Calculated properties

OSiY [R-3m] was studied in DFT (r2SCAN), where its average partial charge on yttrium by Bader partitioning equals 2.08 e, its average partial charge on silicon by Bader partitioning equals -0.63 e and its average partial charge on oxygen by Bader partitioning equals -1.46 e.

Sr2CaMoN4 [Pmn21] was studied in DFT (r2SCAN), where its a-axis electron effective mass equals 1.5 m₀, its effective electron mass in the c direction equals 2.7 m₀ and its b-axis electron effective mass equals 3.2 m₀.

AlMgNi [Pnma] was studied in DFT (r2SCAN), where its Ni 3d PDOS at EF (states/eV/Ni atom) equals 0.39 and its Al 3p PDOS at EF (states/eV/Al atom) equals 0.49.

Within r2SCAN+rVV10, Rb8PaO6 [R-3] is found to have a calculated band gap including spin-orbit coupling of 0.00 eV.

Within DFT (r2SCAN), HfIr2Zn [Fm-3m] is found to have an average partial charge on hafnium by Bader partitioning of 1.84 e, an average partial charge on iridium by Bader partitioning of -1.17 e and an average partial charge on zinc by Bader partitioning of 0.50 e.

Cs2Cu2Po4Ti [C222] was studied in r2SCAN+rVV10, where its mean Cs Bader volume equals 37.8 Å^3, its mean Ti Bader volume equals 12.9 Å^3, its mean Cu Bader volume equals 18.1 Å^3 and its mean Po Bader volume equals 45.4 Å^3.

Within DFT (r2SCAN), 193Ir Mössbauer spectroscopy of HfIr9Sc2 [P4/mmm] is found to have a ⟨δ⟩ relative to Ir metal of 0.62 mm/s.

Within DFT (r2SCAN), CoPt2Rh6 [C2/m] is found to have a magnetic moment per atom of 0.52 μ_B/atom.

MnS6Ta3 [P6322] was studied in DFT (r2SCAN), where its density of states at the Fermi energy equals 0.27 per eV per atom.

Within DFT (r2SCAN), Ir5Nb3 [Cmmm] is found to have a Drude plasma frequency of 4.06 eV, a vF,rms of 4.14 ×10⁵ m/s, a product of resistivity and mean free path of 14.2 ×10⁻¹⁶ Ω m², a ħω_p,min of 3.79 eV, a ħω_p (max) of 4.20 eV and a best-axis ρλ of 13.6 ×10⁻¹⁶ Ω m².

Within DFT (r2SCAN), MoCrAl [I4mm] is found to have an average partial charge on molybdenum by Bader partitioning of -0.93 e, an average partial charge on chromium by Bader partitioning of 0.07 e and an average partial charge on aluminum by Bader partitioning of 0.86 e.

Within r2SCAN+rVV10, DyPSeS3 [P-1] (remark: 4f levels left out) is found to have a distance to the convex hull of 14 meV per atom and a calculated density of 4.17 g cm⁻³.

Within r2SCAN+rVV10, C12H9ClN4Pt [C2/c] is found to have a mean Pt Bader volume of 21.6 Å^3, a mean C Bader volume of 10.4 Å^3, a mean N Bader volume of 10.4 Å^3, a mean H Bader volume of 6.4 Å^3 and a mean Cl Bader volume of 36.1 Å^3.

Ce(NH3)6(BH4)3 [P21212] was studied in r2SCAN+rVV10, where its formation enthalpy equals -0.39 eV/atom.

Within DFT (r2SCAN), NaNb3O8 (sodium triniobate) [Pmmn] is found to have a 4d-projected electron count per Nb site in the occupied bands of 2.5, a niobium 4d band centre (filled states only, valence band top at zero) of -3.26 eV, a 2p-projected electron count per O site in the occupied bands of 4.8 and an oxygen 2p band centre (filled states only, valence band top at zero) of -2.04 eV.

C13H11Cl2N3O3 [P21] was studied in r2SCAN+rVV10, where its H–O nearest-neighbor distance equals 0.97 angstrom, its H–N nearest-neighbor distance equals 1.03 angstrom, its C–H nearest-neighbor distance equals 1.08 angstrom, its C–O nearest-neighbor distance equals 1.23 angstrom, its C–N nearest-neighbor distance equals 1.29 angstrom and its minimum C–C interatomic distance equals 1.38 angstrom.

Within DFT (r2SCAN), MgPtRuSc [F-43m] is found to have an electronic density of states N(EF) with SO coupling of 0.48 per eV per atom and a cohesion energy calculated with SO coupling of 4.96 eV/atom.

Bi5Cu2Rb3S10 [Pnnm] was studied in r2SCAN+rVV10, where its mean atomic volume equals 26.1 A^3/atom. In experiments on it, the volume is 26.41 Å³/atom (diffraction).

Within hybrid DFT (HSE06), AgNi2Cl6 [P-31m] is found to have a calculated band gap in one spin channel of 3.95 eV.

Within DFT (r2SCAN), Au4CeSi2 [Cmmm] is found to have a density of states at the Fermi energy of 0.34 per eV per atom.

99Ru Mössbauer spectroscopy of Ge3HfRu3Sc2 [Amm2] was studied in DFT (r2SCAN), where its ⟨δ⟩ relative to Ru metal equals -0.38 mm/s.

Au2ScY [P4/mmm] was studied in DFT (r2SCAN), where its electronic density of states N(EF) with SO coupling equals 0.56 per eV per atom.

CaIn4 [C2/m] was studied in DFT (r2SCAN), where its minimum In–In interatomic distance equals 2.82 angstrom and its Ca–In nearest-neighbor distance equals 3.34 angstrom.

Within DFT (r2SCAN), Ni2Sn2Sr [Fddd] is found to have a Ni–Sn nearest-neighbor distance of 2.51 angstrom and a Sr–Ni nearest-neighbor distance of 3.24 angstrom.

BaPt2YZn2 [P-3m1] was studied in DFT (r2SCAN) (remark: metallic, and in good metals electrons carry most of the heat), where its B/G ratio equals 3.93, its longitudinal acoustic velocity equals 3.27 km s⁻¹, its shear sound velocity equals 1.43 km s⁻¹, its Debye-averaged speed of sound equals 1.61 km s⁻¹, its TD equals 169 K and its lower limit of lattice thermal conductivity equals 0.42 W/(m·K).

Within DFT (r2SCAN), cubic boron arsenide is found to have an elastic tensor component C11 of 289 GPa, an elastic tensor component C12 of 66.6 GPa and an elastic tensor component C44 of 157 GPa. Experimentally, it has a C11 of 285 GPa (zinc blende, single crystal, surface acoustic waves and picosecond ultrasonics), a C12 of 79.5 GPa (cubic, single crystal, 298 K) and a C44 of 149 GPa (cubic, single crystal, 298 K).

Ir2Ta3V3 [R32] was studied in DFT (r2SCAN), where its formation enthalpy equals -0.53 eV/atom.

Ga5Sc4Zr [P4/mmm] was studied in DFT (r2SCAN), where its Zr-site Vzz equals 3.71 ×10²¹ V/m², its asymmetry parameter η of the Zr EFG tensor equals 0.00, its magnitude of the Zr quadrupole coupling constant equals 15.8 MHz and its highest Zr NQR frequency equals 4.73 MHz.

InRu2Ti [P4/mmm] was studied in DFT (r2SCAN), where its Drude plasma frequency equals 4.29 eV, its vF,rms equals 3.65 ×10⁵ m/s, its product of resistivity and mean free path equals 12.1 ×10⁻¹⁶ Ω m², its ħω_p,min equals 2.69 eV, its ħω_p (max) equals 4.90 eV and its best-axis ρλ equals 9.85 ×10⁻¹⁶ Ω m².

Within DFT (r2SCAN), Al4O11Pu4 [Pm] is found to have an Al–O nearest-neighbor distance of 1.86 angstrom and a Pu–O nearest-neighbor distance of 2.44 angstrom.

Na3Hg2F8 [C2/m] was studied in DFT (r2SCAN), where its Hg 5d PDOS at EF (states/eV/Hg atom) equals 0.87 and its F 2p PDOS at EF (states/eV/F atom) equals 0.44.

Within r2SCAN+rVV10, C11H10CdN2O5 [P-1] is found to have a Cd-site Vzz of -12.1 ×10²¹ V/m² and an asymmetry parameter η of the Cd EFG tensor of 0.03.